DFT results

In the lab, TiS (R-3m) shows a volume of 14.86 Å³/atom (diffraction).
Task: estimate the DFT (PBE) result for TiS (R3̄m, No. 166).
Answer: volume per atom 15.2 Å³ per atom

Task: estimate the TPSS result for ZrMoN2 (P-3m1).
Answer: volume per atom 11.1 Å³ per atom

Task: estimate the PET-OMat-S (machine-learned potential) result for NiMgF₄ (Cmmm, No. 65).
Answer: volume per atom 11.4 Å³ per atom

In experiments on In2Au (Fm-3m), the volume is 22.91 Å³/atom (diffraction).
Task: estimate the DFT (PBE) result for In₂Au (R3m, No. 160).
Answer: volume per atom 25.2 Å³ per atom

Q: What does PET-MAD-S 1.6 (machine-learned potential) give for ordered In₀.₅Ga₀.₅Sb (R3̄m, No. 166)?
A: The volume per atom is 25.8 Å³ per atom.

Q: What does PET-MAD-S 1.6 (machine-learned potential) give for ZnCoAsBr (R3m, No. 160) (+2.4% biaxial strain parallel to (0001))?
A: The volume per atom is 21.4 Å³ per atom.

Q: What does PBE+D3(BJ) give for In3GaSe4 (P3m1)?
A: The volume per atom is 28.0 Å³ per atom.

Q: What does DFT (PBE) give for Hf3P2S3 (P-62m) (+0.5% biaxial strain in the (0001) plane)?
A: The volume per atom is 19.7 Å³ per atom.

Task: estimate the PET-OMat-S+D3(BJ) (machine-learned potential) result for AlB₂N₂P (P6̄m2, No. 187) (1 GPa).
Answer: volume per atom 12.6 Å³ per atom

Q: What does DFT (PBEsol) give for MgCd2Se3 (P21) (remark: doubtful: it relaxed to a cell whose proportions differ from the given one's by over 8%)?
A: The volume per atom is 27.5 Å³ per atom.

Q: What does DFT (r2SCAN) give for CdZnSeTe (P3m1)?
A: The volume per atom is 28.7 Å³ per atom.

Q: What does DFT (LDA) give for InNaO (P4/mmm)?
A: The volume per atom is 15.7 Å³ per atom.

Q: What does rSCAN give for SnHgSeTe (Pmm2) (+4.5% uniaxial strain along [010])?
A: The volume per atom is 29.5 Å³ per atom.

Q: What does rSCAN give for Au₂Y (P6/mmm, No. 191) (3 GPa)?
A: The volume per atom is 21.0 Å³ per atom.

Q: What does DFT (PBEsol) give for MoHfN₂ (P6̄, No. 174)?
A: The volume per atom is 11.3 Å³ per atom.

Measurements on Pd (Fm-3m) find a volume of 14.71 Å³/atom (diffraction).
Task: estimate the DFT (PBEsol) result for Pd (I4/mmm).
Answer: volume per atom 14.7 Å³ per atom